formula & space group & system & method & remark & result & experimental value \\
\hline
β-Fe2PO5 & I41/amd & +1.6% uniaxial strain along [001] & DFT (r2SCAN) & - & average DOS within approximately ±0.4 eV of the Fermi level 0.131 states/eV per atom; maximum site-projected spin moment 3.898 μB; energy relative to the unstrained structure 1.264 meV per atom; uniaxial stress σ (positive in tension) 2.523 GPa & unstrained Fe2PO5 (Pnma): ordered moment = 4.22 μB (for Fe, the larger of two iron sites, at 12.1 K) \\
Cr5B2Si & I4/mcm & - & LAK & - & average DOS within approximately ±0.4 eV of the Fermi level 0.861 states/eV per atom & - \\
NbSe2 & - & sheet & DFT-PBE & - & average DOS within approximately ±0.4 eV of the Fermi level 0.523 states/eV per atom & - \\
Ta2S5 & Pmm2 & - & DFT-PBEsol & - & average DOS within approximately ±0.4 eV of the Fermi level 0.316 states/eV per atom & - \\
LaRh3 & R-3m & uniaxial [11-20] strain of -1% & DFT-PBEsol & - & average DOS within approximately ±0.4 eV of the Fermi level 0.936 states/eV per atom; energy relative to the unstrained structure -0.463 meV per atom; uniaxial stress σ (positive in tension) -0.824 GPa & - \\
C14 ScRu2 & - & +1.5% isotropic strain within the (10-10) plane & DFT (r2SCAN) & - & average DOS within approximately ±0.4 eV of the Fermi level 0.947 states/eV per atom; energy relative to the unstrained structure 4.637 meV per atom; mean in-plane normal stress in the tension-positive convention 3.313 GPa & - \\
PtInSn & P-4m2 & - & DFT-PBEsol & - & average DOS within approximately ±0.4 eV of the Fermi level 0.332 states/eV per atom; relative energy vs. Pmmn ordering 0.425 meV per atom & - \\
TaWMo2Se8 & Pmm2 & +2.4% isotropic strain within the (010) plane & GFN1-xTB (tight binding) & - & average DOS within approximately ±0.4 eV of the Fermi level 0.313 states/eV per atom; energy relative to the unstrained structure 11.57 meV per atom; mean in-plane normal stress in the tension-positive convention 3.872 GPa & - \\
Ti2TaVS8 & Cmm2 & +0.5% isotropic strain within the (100) plane & DFT-PBEsol & - & average DOS within approximately ±0.4 eV of the Fermi level 0.475 states/eV per atom; spin polarization near E_F 30.29 %; maximum site-projected spin moment 0.899 μB; energy relative to the unstrained structure 0.542 meV per atom; mean in-plane normal stress in the tension-positive convention 1.093 GPa & - \\
Nb3WO8 & Cmmm & -0.75% isotropic strain within the (100) plane & DFT (r2SCAN) & - & average DOS within approximately ±0.4 eV of the Fermi level 0.404 states/eV per atom; energy relative to the unstrained structure 2.851 meV per atom; mean in-plane normal stress in the tension-positive convention -4.795 GPa & - \\
Sr3Zr2NbO9 & P-3m1 & - & DFT-PBE & - & average DOS within approximately ±0.4 eV of the Fermi level 0.200 states/eV per atom & - \\
ordered NiGe0.25Si0.75 & Pmc21 & - & DFT-PBEsol & - & average DOS within approximately ±0.4 eV of the Fermi level 0.277 states/eV per atom & - \\
ordered Hf0.5Ti0.5NbO4 & Cmm2 & - & LAK & doubtful & average DOS within approximately ±0.4 eV of the Fermi level 0.351 states/eV per atom; spin polarization near E_F 90.03 % & - \\
TiZr2Ta5Si4 & Cmm2 & - & rSCAN & - & average DOS within approximately ±0.4 eV of the Fermi level 0.559 states/eV per atom & - \\
Ru11Co & Pmm2 & - & DFT-PBE & - & average DOS within approximately ±0.4 eV of the Fermi level 0.935 states/eV per atom; spin polarization near E_F -0.06 % & - \\
ordered Hf0.5Zr0.25Ti0.25S0.5Se1.5 & Cm & -0.75% isotropic strain within the (100) plane & rev-vdW-DF2 & - & average DOS within approximately ±0.4 eV of the Fermi level 0.184 states/eV per atom; energy relative to the unstrained structure 1.205 meV per atom; mean in-plane normal stress in the tension-positive convention -1.044 GPa & - \\